Simulation summary

ZnMnSeS (P3m1), +0.8% biaxial strain in the (0001) plane / PBE / volume: 23 A^3/atom
BaPbSn2O6 (Pmm2), +1% biaxial strain in the (100) plane / PBE / theoretical lowest direct band-gap energy E_dir: 1.136 eV
GeS (Fm-3m), on the lattice of GeSe / HSE06 / theoretical lowest direct band-gap energy E_dir: 0.482 eV; vs experimental value: unstrained GeS (Pnma): smallest direct gap = 1.7 eV (single crystal, 20 K, photoreflectance)
Sn4C3Ge (P3m1), -0.75% biaxial strain in the (11-20) plane / LDA / electronic density of states near the Fermi level (within about 0.2 eV): 0.147 states/eV per atom / strain energy per atom: 1.249 meV per atom / half-trace of the in-plane stress tensor (compression negative): -1.704 GPa
GaAl2As3 (P3m1) / PET-MAD-S 1.6 (machine-learned potential) / volume: 23 A^3/atom
Fe2Ni (Cmme) / LDA / volume: 10 A^3/atom
RbBe2BO3F2 (R32), -3% uniaxial strain along [0001], other dimensions held / PBEsol / mean nearest-neighbor separation: 1.602 angstrom / minimum first-shell distance around Rb: 2.801 angstrom / largest Rb–ligand distance in the first coordination shell: 2.801 angstrom
WMo2ReTe8 (Pmm2) / r2SCAN / electronic density of states near the Fermi level (within about 0.4 eV): 0.215 states/eV per atom
Ta2WN3 (P-6) / PET-OMAD-S (machine-learned potential) / min. optical phonon freq. at Γ (imag. as negative): 151.9 cm-1
ordered Cd0.2Zn0.8S (I-4m2) / Stillinger-Weber (force field) / min. optical phonon freq. at Γ (imag. as negative): 55.98 cm-1
YAl6InN8 (C2/m), at 12 GPa / PBE / CBM effective mass: 0.35 m_0
CSi3 (C2/m) / PBE / mass per unit volume: 2.548 g cm⁻³ / mean nearest-neighbor separation: 2.018 angstrom / cell parameter a: 13.04 angstrom / lattice constant b: 3.655 angstrom / lattice constant c: 5.871 angstrom / β (conventional cell): 116.2 °
ZrSe3 (P21/m), -1% uniaxial strain along [010] / GFN1-xTB (tight binding) / volume: 22 A^3/atom; vs experimental value: unstrained ZrSe3 (P21/m): volume = 23.74 Å³/atom (diffraction)
Co2SiGe (Pmc21), -0.8% uniaxial strain along [100] / PBE / cell parameter a: 3.021 angstrom / lattice constant b: 6.098 angstrom / lattice constant c: 5.386 angstrom / mass per unit volume: 7.316 g cm⁻³ / mean nearest-neighbor separation: 2.310 angstrom / minimum first-shell distance around Ge: 2.334 angstrom
D03 Fe3Ga (Fm-3m) / PW91 / min. optical phonon freq. at Γ (imag. as negative): 198.6 cm-1
CaB2PtO6 (R-3), +1.5% biaxial strain in the (10-10) plane, other dimensions held / SCAN / theoretical band gap E_g: 2.7 eV